Formula & Space group & observed & Functional & Result \\
\hline
monoclinic S$_2$Zr & No. 14 & - & PBEsol & first-shell ⟨d⟩ at the S site 2.595 Å \\
ilmenite FeO$_3$Ti & - & volume = 10.53 Å³/atom (diffraction) & SevenNet-l3i5 (machine-learned potential) & V/N 11 A^3/atom \\
hexagonal MnTe$_2$Zr$_6$ & No. 189 & - & HSE06 & maximum local spin moment 3.288 Bohr magnetons \\
rhombohedral F$_3$Fe & No. 167 & ordered moment = 4.45 μB (rhombohedral, for Fe, neutron diffraction) & PBE & maximum local spin moment 3.817 Bohr magnetons \\